Calculated properties

β-CCuNS (P63mc) (-0.5% (10-10) biaxial strain) was studied in DFT (r2SCAN) (remark: without LO-TO splitting), where its highest optical phonon frequency at Γ equals 2213 cm-1. In the lab, unstrained CCuNS (3-layer polytype, R3m) shows a highest zone-centre phonon of 2173 cm⁻¹ (powder, Raman).